Simulation summary

WAsBi (space group Pmn21) by GGA-PBE → V/N 22.9 Å3/atom
VNbC₂ (space group No. 187) by PET-OMat-S (machine-learned potential) → V/N 10.5 Å3/atom
Na₃HF₂ (space group No. 12), under uniaxial strain of -0.8% in the [100] direction by PET-OMAD-S (machine-learned potential) → V/N 12.8 Å3/atom
GaB3N3P (space group P3m1) by PET-OMAD-S+D3(BJ) (machine-learned potential) → V/N 9.9 Å3/atom
Pb2SnTiO6 (space group Fm-3m), -2.25% biaxial strain in the (001) plane by PBEsol+U → V/N 12.5 Å3/atom
ordered SnS₀.₇₅Se₁.₂₅ (space group No. 156) by PBE+D3(BJ) → V/N 23.0 Å3/atom
AuBiSn2O6 (space group Pmm2) by MACE-MPA-0 (machine-learned potential) → V/N 14.6 Å3/atom
AgBiPCl (space group No. 31), under uniaxial strain of -1.5% in the [100] direction by PBE+D3(BJ) → V/N 23.1 Å3/atom
Pd₅Hg (space group No. 156), under biaxial strain of +0.5% in the (112̄0) plane by GGA-PBE → V/N 16.4 Å3/atom
BaAl₂ZrO₆ (space group No. 155) by GGA-PBEsol → V/N 10.8 Å3/atom
RbGaOSe (space group No. 25) by GGA-PBEsol → V/N 23.3 Å3/atom
elpasolite Rb₂KInF₆, under biaxial strain of +1.2% in the (001) plane by SevenNet-l3i5 (machine-learned potential) → V/N 20.6 Å3/atom [observed: unstrained Rb2KInF6 (Fm-3m): volume = 18.78 Å³/atom (298 K, diffraction)]